Calculated properties

* LaBiAl2O6 [I-42m], +1.5% biaxial strain in the (001) plane: PBE+D3 strain energy per atom 4.253 meV atom⁻¹, mean in-plane normal stress in the tension-positive convention 4.236 GPa
* SnTiSi₂O₈ [P3], under 3 GPa pressure: GGA-PBEsol volume per atom 17.4 Å³/atom
* RhNiCuAl₃ intermetallic [Cmcm]: GGA-PBEsol N(E) within ~0.4 eV of E_F 0.384 states/eV per atom
* GdBSiO₅ [P3₁21]: PBE+U magnetic moment 0.88 μB per atom
* Fe₂CoPtNi₄ intermetallic [Pmm2]: MACE-MPA-0 (machine-learned potential) G_H 99.22 GPa, VRH-averaged elastic modulus E 256.7 GPa, ν_H 0.294, longitudinal sound velocity v_l (polycrystalline) 5.693 km s⁻¹, polycrystalline transverse sound velocity 3.077 km s⁻¹, θ_D from elastic constants 447.9 K
* HfMoCN [R3m]: GGA-PBE N(E) within ~0.2 eV of E_F 0.372 states/eV per atom, Fermi velocity averaged over the Fermi surface 5.307 10⁵ m/s
* Sr2FeNbO6 [P4/mmm], +1.5% biaxial strain in the (110) plane: GGA-PBEsol N(E) within ~0.2 eV of E_F 0.261 states/eV per atom, spin polarization around the Fermi energy -36.68 %, maximum site-projected spin moment 3.094 μB, strain energy per atom 4.136 meV atom⁻¹, mean in-plane normal stress in the tension-positive convention 3.657 GPa
* ordered Hf₀.₄Zr₀.₆O₂ [R3̄m], under uniaxial strain of -3% in the [0001] direction, other dimensions fixed: LAK electron effective mass 1.00 m_0
* ordered Sn₀.₂₅Ge₀.₆₂₅Si₀.₁₂₅ [R3m]: GGA-PBEsol N(E) within ~0.2 eV of E_F 0.045 states/eV per atom
* Co4B3 [C2/c], -1.5% uniaxial strain along [010]: PET-OMat-S (machine-learned potential) strain energy per atom 1.529 meV atom⁻¹, uniaxial stress (tension positive) -3.956 GPa
* Si₂TeO₃ [C2]: GGA-PBE mean distance d_avg of the 2 nearest atoms from the O site 1.641 Å
* Cd3SSe2 [Cm]: HSE06@PBE computed E_gap 1.38 eV
* SbVSe₄, nanosheet, +1.6% in-plane uniaxial strain perpendicular to the shortest lattice vector, other dimensions fixed: HSEsol computed E_gap 0.00 eV
* ZrTaC2 [R-3m], +4.5% shear strain between [1-100] and [0001]: DFT-LDA avg. NN distance r_NN 2.198 Å, smallest first-neighbour distance of tantalum 2.180 Å, maximum distance from Ta to its first-shell neighbors 2.245 Å
* SnGeSi10 [Cm]: GGA-PBE ΔH_f 0.06 eV atom⁻¹
* Cd2SeTe [P3m1]: HSE06@PBE computed E_gap 1.00 eV
* ordered Hf₀.₅Zr₀.₅Cl₄ [P2], under biaxial strain of +1% in the (100) plane: DFT-LDA strain energy per atom 0.527 meV atom⁻¹, mean in-plane normal stress in the tension-positive convention 0.331 GPa
* CdZnSSe [Pmm2]: GGA-PBEsol incompressibility 63 GPa
* rutile tin dioxide [P4₂/mnm]: r²SCAN lattice parameter a 4.766 Å, c lattice constant 3.208 Å, volumetric mass density 6.869 g/cc, avg. NN distance r_NN 2.062 Å, smallest first-neighbour distance of tin 2.062 Å, maximum distance from Sn to its first-shell neighbors 2.070 Å; vs expt.: a = 4.737, c = 3.186 Å (rutile, 298 K), density = 6950 kg/m³ (tetragonal, 293 K)
* ordered Hf₀.₂₅Zr₀.₅Ti₀.₂₅O₂ [I4̄]: SevenNet-l3i5 (machine-learned potential) volume per atom 11.3 Å³/atom
* Ge₃SSeTe [Imm2]: GGA-PBE ΔH_f -0.15 eV atom⁻¹
* ordered Sn₀.₅Ge₀.₂₅Si₀.₂₅O₂ [I4̄], under biaxial strain of +1.5% in the (100) plane: PET-OMat-S (machine-learned potential) volume per atom 10.6 Å³/atom
* Al3NSb2 [P3m1], -3.6% biaxial strain in the (0001) plane, other dimensions held: GGA-PBE (remark: doubtful) DOS at the Fermi level 0.397 states/eV per atom, strain energy per atom 22.28 meV atom⁻¹
* dhcp gold, initial space group P63/mmc: RPBE volume per atom 18.8 Å³/atom; vs expt.: Au (Fm-3m): volume = 16.88 Å³/atom (293 K, diffraction)
* LaPt3B [Pm-3m], at 4 GPa: r²SCAN volume per atom 16.7 Å³/atom
* RuSe2 [Pa-3]: PBE+D3(BJ) lattice parameter a 5.935 Å, volumetric mass density 8.228 g/cc, avg. NN distance r_NN 2.468 Å, shortest interatomic distance involving Ru 2.468 Å; vs expt.: a = 5.92 Å (C2 (pyrite type)), density = 8.25 g/cm³ (pyrite)
* ordered Si₀.₅Sn₀.₅ [Pmma]: GFN1-xTB (tight binding) (remark: without LO-TO splitting) highest-frequency Γ mode without LO–TO splitting 460 cm^-1
* GdLiAl₃ intermetallic [I4mm]: GGA-PBEsol maximum site-projected spin moment 6.837 μB
* sodium nickel titanium oxide Na₂NiTiO₄ [P2/m], under biaxial strain of +0.75% in the (100) plane: GGA-PBE maximum distance from Ti to its first-shell neighbors 2.037 Å, ε_⊥ (normal to the (100) plane) -0.546 %
* SiC [P-6m2]: GFN1-xTB (tight binding) N(E) within ~0.2 eV of E_F 0.405 states/eV per atom, Fermi velocity averaged over the Fermi surface 5.685 10⁵ m/s, ΔE (vs. P3m1 phase) 1355 meV atom⁻¹
* Na2MgSn [P63/mmc]: BLYP minimum optical phonon frequency ω_min at the Γ point (imaginary modes negative) 56.88 cm^-1
* Pt₂AgAsO₄ [Immm]: GGA-PBE ΔH_f -0.13 eV atom⁻¹